PBE run on Ti2CN [R-3m], neutral interstitial C (C_i), calculated in a cell of 28 atoms finished: density of states within about 0.4 eV of the Fermi energy = 0.319 states/eV per atom
HSE06@PBE run on ZnCdSe2 (zinc cadmium selenide) [R3m], (11-20) surface, 6.2 Å thin film finished: E_vac − E_CBM = 3.7 eV
PBE run on Li4NH [C2/c], C substituting for N, 1 in 4 (remark: doubtful: it includes the strain energy of another functional's geometry) finished: substitution energy = 3.7 eV
PBE+D3(BJ) run on GeSe2 (germanium(IV) selenide) [P-3m1] finished: density of states within about 0.2 eV of the Fermi energy = 0.285 states/eV per atom, average Fermi velocity = 3.332 10⁵ m/s
HSE06@PBE run on spinel cadmium gallium oxide finished: computed Eg = 3.0 eV [experiment: band gap = 3.5 eV (powder, diffuse reflectance)]
PBE+D3(BJ) run on Ga4AlP5 (gallium aluminum phosphide) [I-4m2], (100) surface, 7.7 Å thin film finished: E_vac − E_CBM = 4.2 eV
PBEsol run on WVS4 (tungsten vanadium sulfide), ultrathin sheet finished: workfunction = 5.9 eV
r2SCAN run on CsRbPdBr3Cl3 [C2] finished: V/N = 31 Å^3/atom